trigonal HoH3: theory against experiment

Bulk modulus
- measured: 87 GPa (compression in silicone oil)
- calculated, r2SCAN: 86.7 GPa

Density
- measured: 7.4 g/cm³ (hexagonal)
- calculated, r2SCAN: 7.53 g/cm³

Volume
- measured: 9.42 Å³/atom (diffraction)
- calculated, r2SCAN: 9.26 Å³/atom